Simulation summary

formula & space group & case & theory & result & experiment \\
\hline
monoclinic Cl$_2$GaInSe$_2$ & P2$_1$ & - & HSE06 & mean atomic volume 31.1 Å³ per atom & - \\
Lu2O3 & Pbcn & - & r²SCAN & lattice thermal conductivity along the a axis at 300 K from the Boltzmann transport equation with r2SCAN 9.26 W/(m K); κ$_L$ along b at 300 K (r2SCAN, phonon BTE) 10.31 W/(m K); phonon thermal conductivity along the c axis at 300 K from r2SCAN Boltzmann transport calculations 9.23 W/(m K); phonon mean free path at 50% cumulative lattice thermal conductivity at 300 K (BTE, r2SCAN) 78.5 nm; r2SCAN-BTE orientationally averaged lattice thermal conductivity at 300 K in the isotopically pure limit 9.61 W/(m K); r2SCAN BTE 4ph share of heat-carrying phonon scattering at T = 300 K 3.5 % & Lu2O3 (Ia-3): thermal conductivity 12.5 W/(m K) (295 K); Lu2O3 (cubic, Ia-3): thermal conductivity 12.5 W/(m K) \\
Ca3ZnAl6O13 & R3m & - & r²SCAN & E$_f$ -3.12 eV atom⁻¹ & - \\
orthorhombic GeO$_4$Pt & Fdd2 & - & r²SCAN & shear modulus G 102 GPa; Young's modulus of elasticity 267 GPa & - \\
RbLiMg5Zn2Te8 & C2 & - & r²SCAN & net magnetization 0.00 μB/atom & - \\
tetragonal AuGaTe$_4$Zn$_2$ & I-42m & - & r²SCAN & E$_f$ -0.42 eV atom⁻¹ & - \\
TlBiS4 & P4/nbm & temperature: 900, bands: hse06, carriers: electrons, doping: 19 & phonons at Γ and the response to a field (r²SCAN+rVV10) & static relative permittivity supplied to AMSET 51.2; effective polar-optical-phonon (POP) energy 20 meV & - \\
cubic antimony monophosphide & Fm-3m & - & r²SCAN & mean atomic volume 22.0 Å³ per atom & - \\
Sc3MoO6 & R-3 & (11-20) surface & r²SCAN+U & specific surface energy 1.58 J m⁻² & - \\
Zn3GaO4 & I-42m & - & r²SCAN & mean atomic volume 12.2 Å³ per atom & - \\
rhombohedral silver gallium ditelluride & R3m & - & HSE06+D3 & net magnetization 0.00 μB/atom & - \\
orthorhombic BeCuF$_4$ & Pnma & - & r²SCAN+U+rVV10 & calculated density 3.77 g cm⁻³; energy above the convex hull of competing phases 33 meV per atom & - \\